Computed values

1. TeSe2 in C2: Boltzmann equation in r2SCAN+rVV10 relative coherence contribution to the lattice thermal conductivity at 300 K (BTE, r2SCAN) 1.89 %, ratio of maximum to minimum directional lattice thermal conductivity at 300 K from the Boltzmann transport equation with the r2SCAN functional 3.31, r2SCAN BTE phonon thermal conductivity κ_ph in the direction of poorest heat conduction at 300 K 1.11 W/(m K), mean relative spectral width of the phonon modes at 300 K from Boltzmann transport theory at the r²SCAN level 2.09 %, direction-averaged lattice thermal conductivity κ_L at 300 K from dispersion-corrected r2SCAN 2.11 W/(m K)
2. hexagonal perovskite Ru2CaBa3O9: HSE06 hybrid DFT calculated E_gap 2.7 eV
3. VRuO4 in P-421m: r2SCAN meta-GGA G-modulus 98 GPa, E 261 GPa
4. Te8S in C2, temperature: 300: r2SCAN+rVV10 κ_L,c(300 K) from DFT (r2SCAN) + phonon BTE 1.55 W/(m K)
5. MnMgGe in Pnma: r2SCAN meta-GGA G-modulus 40 GPa, E 101 GPa
6. CsGe8H in P2/m: HSE06 hybrid DFT birefringence at 193 nm from the HSE06 band structure 0.266, refractive index n at 193 nm from the HSE06 band structure 1.17
7. YSbO4 in C2/c: HSE06 hybrid DFT calculated E_g (direct) 4.24 eV
8. Ga2Co3Fe3 in Pmmm: r2SCAN meta-GGA formation energy -0.2 eV atom⁻¹
9. Be2PCl (101) in I-42d: r2SCAN meta-GGA surface formation energy 0.4 J/m^2
10. Cd3Au2 in P-3m1, start: r²SCAN: G0W0 from r2SCAN G0W0 quasiparticle lifetime of electrons 2 eV above the Fermi level 15.8 fs, mean free path for inelastic scattering of 2 eV electrons at the G0W0 level 18.0 nm, G0W0 quasiparticle lifetime of holes 2 eV below the Fermi level 9.6 fs, hot-hole inelastic mean free path λ_h at 2 eV from one-shot GW 9.6 nm, mean free path for inelastic scattering of 5 eV electrons at the G0W0 level 4.4 nm
11. triclinic Bi2Rh: r2SCAN+D4 bulk modulus B_0 47 GPa
12. Sc2(CH2O2N)(OCN)(OH)3F in P1: HSE06 hybrid DFT optical dielectric constant 2.53, frequency of the softest optical mode at the Brillouin-zone center 61 1/cm, max. Gamma-point phonon frequency (incl. LO/TO splitting) 3824 1/cm
13. CsHgCdAlTe4 in P31, temperature: 300: Boltzmann equation in PET-MAD, on a structure that the potential relaxed and DFT didn't κ_C/(κ_P + κ_C) at 300 K (phonon BTE, ML potential) 40.00 %, four-phonon scattering fraction for heat-carrying phonons at 300 K (BTE, MLIP) 15.0 %, MFP below which phonons contribute 50% of κ_lat at 300 K (ML potential, BTE) 24.6 nm, a-axis lattice thermal conductivity at 300 K (BTE, machine-learned potential) 0.32 W/(m K), bb component of the lattice thermal conductivity tensor at 300 K (BTE with MLIP force constants) 0.32 W/(m K), lattice thermal conductivity along the c axis at 300 K (BTE, MLIP) 0.33 W/(m K)
14. YB2C in Pbam: r2SCAN meta-GGA formation energy -0.6 eV atom⁻¹
15. RbK3Ta4O12 in P4/mmm: at 0 K, r2SCAN largest component of the clamped Pockels tensor 114.22 pm/V, highest ratio of constant-strain n³r to relative permittivity along the field 7.32 pm/V, clamped (n³r)_max 1228.6 pm/V
16. lithium auride in P4/mmm: DFT (PBEsol) mass per unit volume 11.71 g/cm3, ΔE vs. competing phases -28 meV per atom, DOS at the Fermi level 0.21 per eV per atom
17. CsTi3Bi5 in P6/mmm, spin-orbit: if heavy: Ziman's formula (on r2SCAN's electron-phonon coupling, with PBEsol's spin-orbit correction) temperature coefficient of the phonon-limited resistivity at 300 K (r2SCAN, with any spin-orbit correction) 0.355 % per K
18. Th3As4 in P4/nmm: HSE06 hybrid DFT calculated E_gap 0.0 eV; vs measured: Th3As4 (I-43d): band gap = 0.43 eV (experimental value quoted from the Gmelin handbook)
19. inverse Heusler CoFe2Si: r2SCAN meta-GGA formation energy -0.3 eV atom⁻¹
20. (SF3)(BF4) in P63mc: the Bethe-Salpeter equation for an X-ray absorption spectrum (on r2SCAN's bands) σ_abs at the first S K-edge XAS peak (BSE) 1.50 Mb
21. Ca2Te7O16 in C2, temperature: 300: HSE06 hybrid DFT phonon thermal conductivity in the direction of highest conductivity at 300 K from HSE06 Boltzmann transport calculations 0.84 W/(m K), directionally averaged lattice thermal conductivity κ_L of the isotopically pure crystal at 300 K from the HSE06 phonon BTE 0.68 W/(m K), relative weight of the four-phonon channel in the scattering of phonons that carry heat, from HSE06-based Boltzmann transport at 300 K 23.2 %, phonon mean free path at 50% cumulative lattice thermal conductivity at 300 K (BTE, HSE06) 8.2 nm, a-axis lattice thermal conductivity at 300 K (BTE, HSE06) 0.67 W/(m K), κ_L along b at 300 K (BTE, HSE06) 0.54 W/(m K)
22. wurtzite beryllium selenide: r2SCAN+rVV10 formation energy -0.9 eV atom⁻¹
23. indium(III) selenide in Cmc21, carriers: both: HSE06 with spin-orbit coupling where it matters, averaged at 300 K, over all directions average hole effective mass (HSE06) 0.71 m_0
24. molybdenum ditelluride in P63/mmc: HSE06+D3 calculated E_g (direct) 1.34 eV, mass per unit volume 8.48 g/cm3, ΔE vs. competing phases -120 meV per atom; vs measured: smallest direct gap = 1.03 eV (room-temperature photoluminescence), density = 7.7 g/cm³
25. VSO4 in Cmcm: r2SCAN meta-GGA mass per unit volume 3.56 g/cm3, ΔE vs. competing phases 138 meV per atom, cohesive energy per atom 4.97 eV atom⁻¹
26. pyrite-type copper disulfide (100): r2SCAN meta-GGA electron work function 5.3 eV
27. SnSbAs in P4/nmm: r2SCAN+rVV10 magnetization M 0.0 μB/atom
28. ReTaB in Ima2: r2SCAN meta-GGA cell volume per atom 12 Å³ per atom
29. Rb2BaSnTe4 in P212121: r2SCAN+rVV10 bulk modulus B_0 18 GPa
30. Hf6Sc8ZnN15 in R3m: r2SCAN, for the best-conducting or the mean polarisation first plasmon energy E_p (best-conducting or mean polarisation) 2.05 eV
31. wurtzite silver bromide: r2SCAN, of the electrons alone, at long wavelengths linear birefringence 0.008, index of refraction 1.990; vs measured: AgBr (Fm-3m): refractive index = 2.253 (at 589.3 nm)
32. Bi2Ge2O7 (210) in Fd-3m: r2SCAN meta-GGA surface formation energy 0.7 J/m^2